First-principles data

formula, space group, experimental value, functional, cell volume per atom [Å^3/atom]
Ni2SiP2, P42/nmc, -, PBE, 14.8
CsNaI2, P4/nmm, -, HSE06, 49.4
Ba2GdAlO5, P21/m, -, r2SCAN, 16.3
TlCo(SO4)2, C2/m, -, r2SCAN, 14.2
Ba4Fe5O11, P1, -, r²SCAN+U, 15.9
La2Al3I12Br3, R32, -, r2SCAN, 68.1
Cs3Mo2F9, R3m, -, r²SCAN+U, 20.0
LaRe4B4, P42/n, -, PBE, 13.3
LaYCu2Se4, P3m1, -, r2SCAN, 24.3
Ca2YN2, P-3m1, -, r2SCAN, 19.9
Mn2TaMoO6, R3, -, r²SCAN+U, 11.9
FeVMoO7, P2/m, "FeVMoO7 (P-1): volume 14.30 Å³/atom (153 K, diffraction)", PBE, 33.4
SO2Cl2, Fdd2, -, r²SCAN+D4, 21.3
AgCl2, P42/m, -, HSE06, 32.3
Tl2CoPdCl6, P4/mmm, -, r²SCAN+U+rVV10, 23.4
K2Ca2OTe2, I4/mmm, -, r²SCAN+rVV10, 28.5